Calculated properties

With DFT-LDA, we obtain for Ag3 Cu1 In4 (space group Pmm2) (remark: doubtful: it includes the strain energy of another functional's geometry) a formation energy of 0.06 eV per atom. With HSE06@PBE, we obtain for Ca1 Mg1 S2 (space group R-3m) a calculated band gap of 3.90 eV. With DFT (PBEsol), we obtain for Mo1 N5 Nb2 Ti2 (space group Cm) (ε_biax = +3.6% in the (001) plane) a longest distance from Ti to its first shell of neighbours of 2.213 Å and a strain normal to the (001) plane of -2.682 %. With HSE06@PBE, we obtain for a sheet of As2S3 a calculated smallest direct gap of 3.085 eV. With DFT (PBEsol), we obtain for Ba1 Sb2 (space group P6/mmm) a volume of 34.6 Å³ per atom. When Ba1 Sb2 (P21/m) is measured, the volume is 34.73 Å³/atom (293 K, diffraction). Calculations on Mg1 Se1 Te2 Zn2 (space group Imm2) (ε_biax = -2.4% in the (001) plane) with PET-OMat-S+D3(BJ) (machine-learned potential) yield an energy relative to the unstrained cell of 5.707 meV/atom and a mean in-plane stress, positive in tension of -1.413 GPa. Calculations on Cd1 Hg1 Te2 (space group P-4m2) (ε_biax = +1% in the (100) plane) with RPBE (remark: doubtful: so small a gap may close between the k-points) yield a calculated band gap of 0.08 eV. With DFT (PBEsol), we obtain for HfNbTi2Si4 (space group Pmmm) (-1% biaxial strain in the (001) plane) a calculated band gap of 0.00 eV. With MACE-MPA-0 (machine-learned potential), we obtain for B4 Mn1 Ta1 (space group R3m) an elastic constant C44 of 190.9 GPa. With WC, we obtain for C1 Cr1 Mo1 (space group P3m1) a density of states within about 0.2 eV of the Fermi level of 0.663 states/eV per atom and a mean Fermi velocity of 4.218 10⁵ m/s. With r2SCAN meta-GGA, we obtain for Al1 Ga1 N1 Sb1 (space group P3m1) (remark: doubtful) a mean Fermi velocity of 4.537 10⁵ m/s. Calculations on Br1 Hg2 P1 (space group R3m) (in the unit cell of Hg2PI) with PBE+D3(BJ) yield a mean distance to the nearest neighbour of 2.599 Å and a mean distance from the Br site to its 4 nearest neighbours of 3.082 Å. With MACE-MPA-0 (machine-learned potential), we obtain for Li2MnSiO4 (dilithium manganese silicate) (space group Fmm2) (ε_biax = +0.5% in the (100) plane) an energy relative to the unstrained cell of 0.222 meV/atom and a mean in-plane stress, positive in tension of 0.662 GPa. With DFT (PBE), we obtain for YSe (yttrium monoselenide) (space group Fm-3m) (in the unit cell of YS) a mean distance to the nearest neighbour of 2.764 Å and a mean distance from the Se site to its 6 nearest neighbours of 2.764 Å. Calculations on alpha-cristobalite GeO2 (space group P41212) with DFT (PBE) yield a volume of 15.8 Å³ per atom. When GeO2 (P42/mnm) is measured, the volume is 9.26 Å³/atom (diffraction). Calculations on Cd1 I8 Na6 (space group Fm-3m) with PBE+D3 yield a lowest optical phonon at the zone centre (negative if imaginary) of 44.50 cm⁻¹.